First-principles data

| formula | symmetry | case | expt. | method | remark | result |
|---|---|---|---|---|---|---|
| LaCrGe2 | Cmcm | +3.38% shear strain between [100] and [001] | - | WC | - | electronic DOS in a window of about ±0.2 eV centered on the Fermi energy 0.585 states/eV per atom; spin polarisation near the Fermi level -12.07 %; largest atomic spin magnetic moment 3.283 Bohr magnetons |
| trigonal Ga₂PAs | P3m1, trigonal | under biaxial strain of +4.5% in the (0001) plane, other dimensions fixed | - | DFT (PBEsol) | - | reciprocal of the direction-averaged inverse hole effective mass 0.179 m_0; elastic strain energy 45.39 meV per atom; avg. in-plane stress (+ = tension) 6.952 GPa |
| monoclinic Ge₃SeTe₂ | C2/m, monoclinic | - | - | DFT (PBEsol) | - | ΔE_f -0.14 eV atom⁻¹ |
| cubic gadolinium nickelate | Pm3̄m, cubic | external pressure of 3 GPa | - | DFT (PBEsol) | doubtful | electronic DOS in a window of about ±0.2 eV centered on the Fermi energy 0.211 states/eV per atom; spin polarisation near the Fermi level -1.37 % |
| trigonal Mo₂S₃Se | P3m1, trigonal | -0.5% axial strain in the [11̄00] direction | Mo2S3Se (alloy, P63/mmc): optical gap = 1.79 eV (1 layer, photoluminescence) | rev-vdW-DF2 | - | theoretical electronic band gap 0.66 eV |
| trigonal InScAl₂N₄ | P3m1, trigonal | external pressure of 9 GPa | - | r2SCAN meta-GGA | - | frequency of the lowest Γ-point optical mode (negative values denote imaginary frequencies) 79.65 cm^-1; mean high-frequency relative permittivity 5.263 |
| TiMoSi2 | Pmc21 | +0.75% biaxial strain in the (100) plane | - | DFT (PBE) | - | largest Ti–ligand distance in the first coordination shell 2.663 Å; (100) out-of-plane strain -0.899 % |
| Ga2AlPAs2 | I-4m2 | +3% biaxial strain in the (001) plane | - | DFT-LDA | - | theoretical smallest valence-to-conduction band gap at the same k-point 0.452 eV |
| monoclinic zirconium orthogermanate | P2₁, monoclinic | - | - | SevenNet-0 (machine-learned potential) | doubtful: it relaxed to a cell whose proportions differ from the given one's by over 8% | frequency of the lowest Γ-point optical mode (negative values denote imaginary frequencies) 128.4 cm^-1 |
| HgTe | F-43m | - | shear modulus = 14.7 GPa, Young's modulus = 39.4 GPa (290 K, Hill average from single-crystal stiffnesses), C11 = 54.8 GPa (zincblende, 290 K), C12 = 38.1 GPa (zincblende, 290 K), C44 = 20.5 GPa (zincblende, 300 K), Poisson's ratio = 0.344 (isotropic average of measured elastic constants) | SevenNet-0+D3(BJ) (machine-learned potential) | - | VRH shear modulus G 6.50 GPa; VRH Young's modulus 18.47 GPa; elastic stiffness constant C11 43.94 GPa; elastic stiffness constant C12 37.15 GPa; elastic stiffness constant C44 10.01 GPa; Poisson's ratio ν_H in the Hill approximation 0.422 |
| orthorhombic B₄P₂AsSb | Pmm2, orthorhombic | +1% axial strain in the [001] direction | - | GFN1-xTB (tight binding) | - | frequency of the lowest Γ-point optical mode (negative values denote imaginary frequencies) 114.5 cm^-1 |
| cubic Ag₃NbS₄ | P4̄3m, cubic | - | - | DFT (PBEsol) | - | density ρ 4.337 g/cm3; average nearest-neighbour interatomic distance 2.396 Å; a 5.930 Å; Ag-site bond length averaged over the 4 nearest neighbours 2.500 Å |